First-principles data

Q: What does N12 give for Sc2Sr3O5Te (P4/mmm)?
A: The mean atomic volume is 17 Å^3/atom.

Q: What does r2SCAN give for Cd4HgSeTe4 (R3m)?
A: The mean atomic volume is 34 Å^3/atom.

In the lab, unstrained InSb (zinc blende, F-43m) shows a highest zone-centre phonon of 180 cm⁻¹ (Raman spectroscopy).
Task: estimate the LDA result for InSb (P4/nmm) (on the lattice of InBi) (remark: without LO-TO splitting).
Answer: maximum zone-center phonon frequency (no LO-TO splitting) 145 cm-1

Q: What does r2SCAN give for Cu4SSeTe2 (P3m1) ((10-10) plane strained biaxially by +3%, remaining dimensions unchanged) (remark: without LO-TO splitting)?
A: The maximum zone-center phonon frequency (no LO-TO splitting) is 247 cm-1.

Q: What does optPBE-vdW give for TeSe2 (C2) (+1.6% uniaxial strain along [010], other dimensions held) (remark: doubtful: it relaxed to a cell whose proportions differ from the given one's by over 8%)?
A: The lowest zone-centre optic mode frequency (negative when imaginary) is 96.64 cm-1.

Q: What does r2SCAN give for Rb3Al2GaBi3H3 (R3) (+3% uniaxial strain along [1-100])?
A: The lowest zone-centre optic mode frequency (negative when imaginary) is 47.18 cm-1.

Task: estimate the PBEsol result for Al3P2Sb (P3m1) (-0.8% uniaxial strain parallel to [11-20]) (remark: doubtful: the gap is so narrow that the bands may be crossed or inverted).
Answer: calculated minimum direct energy gap 0.653 eV

Q: What does PBEsol give for KGeO3 (P4mm) (remark: without LO-TO splitting)?
A: The maximum zone-center phonon frequency (no LO-TO splitting) is 752 cm-1.

Q: What does CHGNet 0.3.0 (machine-learned potential) give for B5PAsSb3 (R3m) (-1.5% biaxial strain in the (10-10) plane)?
A: The strain energy Es is 3.186 meV per atom and the half-trace of the in-plane stress tensor (compression negative) is -2.112 GPa.

Task: estimate the PET-MAD-S 1.6+D3(BJ) (machine-learned potential) result for AlCd2AgTe4 (I-42m) (remark: without LO-TO splitting).
Answer: maximum zone-center phonon frequency (no LO-TO splitting) 299 cm-1

Q: What does AM05 give for Mo4W3Ta (Pmmm) ((100) biaxial strain, ε = -1.5%)?
A: The mean density of states in a window of roughly ±0.2 eV centred on EF is 0.507 states/eV per atom.

Q: What does PBEsol give for CsRb3TeSe (I212121)?
A: The one-third of the trace of the high-frequency dielectric tensor is 3.534 and the zero-frequency electronic refractive index (directional average) is 1.880.

Q: What does LDA give for InPdPtSc (F-43m)?
A: The mean atomic volume is 17 Å^3/atom.

Task: estimate the PET-OMat-S (machine-learned potential) result for W2Ge3 (I4/mmm).
Answer: stiffness matrix element C44 38.80 GPa, polycrystalline Poisson's ratio ν (Hill average) 0.333, aggregate compressional wave velocity VP 4.554 km/s, S-wave velocity of the polycrystalline material 2.277 km/s and Debye temperature from elastic constants 305.2 K

Q: What does EAM (force field) give for AlCo2Pt (I-4m2)?
A: The compression modulus is 176 GPa.

Q: What does rSCAN give for BiNi6V (P4/mmm) ((001) biaxial strain, ε = -1%) (remark: doubtful: the average over energy may be far from the value at the Fermi level itself, and can even change the other way)?
A: The mean density of states in a window of roughly ±0.2 eV centred on EF is 0.737 states/eV per atom.

Q: What does r2SCAN+rVV10 give for SnZnLa2 (Pmm2)?
A: The mean atomic volume is 28 Å^3/atom.

Task: estimate the SCAN0 result for AlGaPAs (R3m) (-3% [0001] uniaxial strain, lateral dimensions fixed).
Answer: calculated E_gap 2.8 eV

Q: What does PBEsol+DMFT give for NiIr2Zr (P4/mmm)?
A: The calculated E_gap is 0.0 eV.

Task: estimate the HSE06 result for BiTlO4 (Cmmm) (remark: doubtful: a reported test of magnetic order or of stability may not show what is said of it).
Answer: calculated E_gap 0.0 eV

Task: estimate the r2SCAN+rVV10 result for L12 Pd3Cr (Pm-3m) (-1% uniaxial strain parallel to [001]).
Answer: mean density of states in a window of roughly ±0.4 eV centred on EF 1.091 states/eV per atom, largest local magnetic moment (spin contribution) 3.530 μ_B, strain energy Es 0.449 meV per atom and uniaxial tensile stress (negative in compression) -1.003 GPa

Task: estimate the r2SCANh result for AgMgAsO4 (Cmcm).
Answer: calculated minimum direct energy gap 3.345 eV

Task: estimate the MACE-MPA-0 (machine-learned potential) result for PdIrGe4 (P4/mmm).
Answer: lowest zone-centre optic mode frequency (negative when imaginary) 71.20 cm-1

Task: estimate the PBEsol result for NbTaTiC3 (Imm2) (remark: doubtful: it relaxed to a cell whose proportions differ from the given one's by over 8%).
Answer: mean density of states in a window of roughly ±0.4 eV centred on EF 0.315 states/eV per atom